Computed values

PBE run on rhombohedral Cd2 Mg1 O6 Zn3 (R3, #146), Cu at the Cd position (Cu(Cd)) (site 2 of 2), 1/4 substitution finished: lattice constant a = 5.857 Å, lattice constant c = 16.24 Å, mean distance from the doped site to its 4 nearest neighbours = 2.003 Å, change in volume per atom = -2.780 %
PBE+D3(BJ) run on orthorhombic Br1 O1 Ti1 (Pmmn, #59) finished: volume = 18 Å³ per atom [lab value: volume = 18.77 Å³/atom (diffraction)]